According to DFT (PBEsol), Ba2Mg4NiPt in Pm has a formation energy from the elements of -0.31 eV per atom.

According to DFT (PBEsol), Cu2GeTe3 in Cm has a ρ_calc of 6.116 g/cm3, an average nearest-neighbor distance ⟨dNN⟩ of 2.540 Å, an a-axis lattice constant of 7.308 Å, a b lattice parameter of 12.63 Å, a unit-cell parameter c of 7.263 Å and a β (conventional cell) of 109.4 degrees. When Cu2GeTe3 (phase not stated) is measured, the density is 5.92 g/cm³.

According to DFT (PBEsol), InAl4As4Sb in I-4m2 has an effective mass of electrons of 0.09 mₑ.

At the DFT (PBEsol) level, Hg2ZnTe3 in I4/mmm shows a lowest zone-center optical phonon frequency (negative if imaginary) of -34.04 cm^-1.

According to SevenNet-0 (machine-learned potential), V4CdO10 in Amm2 (+0.75% uniaxial strain along [001]) has a volume per atom of 15.7 Å3/atom.

At the r2SCAN meta-GGA level, MnFe5CoGe in P2/m (+1% equibiaxial strain in (100)) shows a volume per atom of 12.1 Å3/atom.

At the MACE-MPA-0 (machine-learned potential) level, Pb3Sn2ZnTe6 in C2/m shows a modulus of rigidity (Hill average) of 16.54 GPa, a VRH Young's modulus of 41.34 GPa, a Poisson's ratio from the Hill-averaged bulk and shear moduli of 0.250, a polycrystalline P-wave velocity of 2.637 km/s, a transverse sound velocity vt of the polycrystalline aggregate of 1.523 km/s and an elastic-constant Debye temperature TD of 157.3 K.

At the PET-OMat-S (machine-learned potential) level, YbCo2O4 in P2/m shows a volume per atom of 12.2 Å3/atom.

At the EV93 level, LaTaO4 in I41/amd (remark: doubtful) shows a hole effective mass (harmonic mean over directions) of 1.761 mₑ.

At the r2SCAN meta-GGA level, Mg3CdZn3O7 in R3m shows an effective mass of electrons of 0.31 mₑ.

At the mBEEF level, VMnCoPt in Pmmm (remark: doubtful) shows a density of states within about 0.2 eV of the Fermi energy of 0.499 states/eV per atom, a mean Fermi speed of 4.068 10⁵ m/s, a spin polarisation in the vicinity of the Fermi level of -67.13 % and a maximum site-projected spin moment of 3.213 Bohr magnetons.

According to HSE06 hybrid DFT, W4Mo3 in R-3m (-1.2% equibiaxial strain in (0001)) has a density of states within about 0.2 eV of the Fermi energy of 0.350 states/eV per atom, an E_strain of 7.959 meV per atom and a mean in-plane normal stress in the tension-positive convention of -6.669 GPa.

At the r2SCAN meta-GGA level, WRu4 in I4/m shows a density of states within about 0.2 eV of the Fermi energy of 0.981 states/eV per atom, a modulus of rigidity (Hill average) of 167.3 GPa, a VRH Young's modulus of 429.0 GPa, an elastic stiffness coefficient c11 of 517.4 GPa, an elastic stiffness coefficient c12 of 216.6 GPa and an elastic stiffness coefficient c13 of 253.2 GPa.

At the HSE06 hybrid DFT level, Pb4Sb6S13 in P1 (at 1 gigapascals) shows a theoretical bandgap energy of 1.48 eV.

At the HSE06 hybrid DFT level, Pb3Sn2Se5 in I4/mmm ((001) in-plane biaxial strain of +1%, no out-of-plane cell relaxation) shows a theoretical direct gap Eg,dir of 0.226 eV.

At the r2SCAN+D3(BJ) level, C22H24S2 in P-1 (at 1.5 gigapascals) shows a volume per atom of 8.3 Å3/atom. As measured, C22H24S2 (P-1) at ambient pressure has a volume of 9.79 Å³/atom (300 K, diffraction).